In the lab, AlAsO4 (P3121) shows a volume of 13.63 Å³/atom (293 K, diffraction).
Task: estimate the r2SCAN+rVV10 result for AlAsO4 (Cmmm).
Answer: volume 8.9 Å³ per atom

Q: What does DFT-PBEsol give for Hf5TlB8Bi (P3m1)?
A: The bulk modulus is 125 GPa.

Task: estimate the r2SCAN+rVV10 result for Al2SbAs (Pmn21).
Answer: density 4.04 g/cm³ and cohesive energy 3.74 eV/atom

Task: estimate the DFT (r2SCAN) result for SrCa4O5 (I4/m).
Answer: net moment 0.00 μB per atom